NaMoF6 (space group Fm-3m), (001) surface, 4.2 Å film by GGA-PBEsol -> surface energy 0.1 J/m²
Co1 Ir1 Zn1 Zr1 (space group No. 216) by GGA-PBEsol -> formation energy -0.5 eV per atom
Sr2IrN2 (space group I4/mmm), (001) surface, 12.4 Å film by HSE -> density of states within about 0.2 eV of the Fermi level 0.566 states/eV per atom
CdPt2Ga (space group Fmmm) by LDA -> theoretical band gap 0.0 eV
O4 Pb1 Se1 (space group No. 14), (001) face, 10.5 Å slab by r²SCAN -> electron affinity 3.8 eV
Hf2 N7 Ti3 Zr2 (space group No. 160) by LDA -> density of states within about 0.4 eV of the Fermi level 0.363 states/eV per atom
O1 Si1 Y1 (space group No. 166), neutral nitrogen interstitial (N_i), 24 atoms per supercell by HLE17 -> theoretical widest gap near the Fermi level 0.555 eV, theoretical gap between filled and empty levels 0.000 eV
Al1 Ge1 La1 (space group No. 194), zirconium substituting for lanthanum (Zr_La) (site 1 of 2), site fraction 1/12 by r²SCAN -> lattice constant a 4.273 Å, lattice constant c 17.62 Å, mean distance from the doped site to its 12 nearest neighbours 3.210 Å, change in volume per atom -2.051 %
Hf4 S10 Sn1 (space group No. 12) by HSE06+D3 -> volume 23 Å³ per atom
SiS (space group Cmc21), sheet, 4 layers by MS-B86bl (remark: doubtful: the cells may differ in a second way, such as a distortion that only some of them made, so their differences needn't come from the stated change) -> electron affinity 4.4 eV
Fe4 Ru1 Ti5 (space group No. 123) by r²SCAN -> lattice constant a 2.968 Å, lattice constant c 14.82 Å
Co3 Ga2 Zn1 (space group No. 123), aluminum substituting for cobalt (Al_Co) (next to 8 Ga), site fraction 1/12 by GGA-PBEsol (remark: doubtful: the average over energy may be far from the value at the Fermi level itself, and can even change the other way) -> density of states within about 0.4 eV of the Fermi level 0.595 states/eV per atom
Cs3 Hg4 Rb1 (space group No. 1) by r²SCAN -> formation energy -0.3 eV per atom
Ca1 F1 H1 O1 (space group No. 31), (010) face, 11.1 Å slab by r2SCAN+rVV10 -> surface energy 0.6 J/m²
Cl6 Cs2 Na1 Ti1 (space group No. 225) by GGA-PBEsol -> elastic constant C44 11.00 GPa, largest spin moment on one atom 0.836 μB, Poisson's ratio (Hill average) 0.265, longitudinal speed of sound in a polycrystal 3.460 km/s, transverse speed of sound in a polycrystal 1.958 km/s, elastic Debye temperature 215.3 K
Au1 O1 Rb1 (space group No. 139) by r²SCAN -> bulk modulus 31 GPa
Al1 Co5 Ga4 (space group No. 123), (101) face, 11.1 Å slab by LDA -> density of states within about 0.2 eV of the Fermi level 0.883 states/eV per atom, largest spin moment on one atom 1.470 μB
LaIrSiN (space group P4/nmm) by HSE -> density of states within about 0.4 eV of the Fermi level 0.241 states/eV per atom
Mo4 Se3 Te5 (space group No. 6), neutral selenium vacancy defect (Vac_Se) (site 2 of 3), 24 atoms per supercell by r2SCAN+rVV10 -> mean outward shift of the defect site's first shell of neighbours -0.053 Å, largest shift of a host atom 0.091 Å
O2 Te1 (space group No. 19) by GGA-PBEsol -> lattice constant a 4.294 Å, lattice constant b 4.941 Å, lattice constant c 8.565 Å; vs lab value: a = 4.343 Å (single crystal, 296 K, single-crystal X-ray diffraction, on the paper's own axes)
Au2ZnAt4 (space group P-42m), Cu substituting for Zn, 1 in 4 by r²SCAN -> lattice constant a 6.520 Å, lattice constant c 6.205 Å, mean distance from the doped site to its 4 nearest neighbours 2.684 Å, change in volume per atom -1.118 %
In1 Rh5 Ta4 (space group No. 123), (110) face, 8.1 Å slab by r²SCAN -> theoretical band gap 0.0 eV
YScO3 (space group Pnma) by HSE -> volume 12 Å³ per atom
Cl6 Cr1 Cs2 Pb1 (space group No. 87), gold substituting for lead (Au_Pb), site fraction 1/4 by HISS -> net spin moment of the cell 15 μB, largest spin moment on one atom 3.598 μB
C1 Ga6 Ta10 (space group No. 162), lead substituting for gallium (Pb_Ga), site fraction 1/12 by HSE12s -> density of states within about 0.4 eV of the Fermi level 0.358 states/eV per atom
Ge1 O2 Sc2 (space group No. 139) by r²SCAN -> lattice constant a 3.538 Å, lattice constant c 12.74 Å, density 4.051 g/cm³, mean distance to the nearest neighbour 2.302 Å, mean distance from Ge to its 20 nearest neighbours 3.482 Å
Bi2 Te3 (space group No. 160), atomically thin sheet, 1-layer slab by LDA -> ionization energy 5.5 eV; vs lab value: Bi2 Te3 (R-3m): ionisation energy = 5.3 eV (photoemission threshold)
W5Ag3 (space group Immm) by r²SCAN -> density of states within about 0.2 eV of the Fermi level 0.637 states/eV per atom
Ca1 Ge3 Rh1 (space group No. 107) by HISS -> density of states within about 0.4 eV of the Fermi level 0.296 states/eV per atom
Cr2 Pd1 Te4 (space group No. 141), neutral tellurium-on-chromium antisite defect (Te_Cr), 28 atoms per supercell, pure elements as reference by HSE (remark: doubtful: it includes the strain energy of another functional's geometry) -> formation energy 1.7 eV
Co1 Ge5 Pd2 Sb3 (space group No. 1) by BEEF-vdW (remark: doubtful: it includes the strain energy of another functional's geometry) -> formation energy 0.0 eV per atom
Au6GeBi2 (space group P-3), Mn substituting for Bi, 1 in 6 by BLYP -> density of states within about 0.4 eV of the Fermi level 0.365 states/eV per atom, spin polarisation near the Fermi level -5.81 %, net spin moment of the cell 4.287 μB, largest spin moment on one atom 3.975 μB